Simulation summary

When InPd3 [Pm-3m, no. 221] is calculated with DFT-r2SCAN (remark: without LO-TO splitting), the highest Γ-point phonon frequency is 195 cm^-1.
When zinc telluride (ZnTe) [P6_3mc, no. 186] (1 GPa) is calculated with DFT-r2SCAN (remark: without LO-TO splitting), the highest Γ-point phonon frequency is 205 cm^-1. As measured, ZnTe (F-43m) at ambient pressure has a highest zone-centre phonon of 176.8 cm⁻¹ (inelastic neutron scattering at room temperature).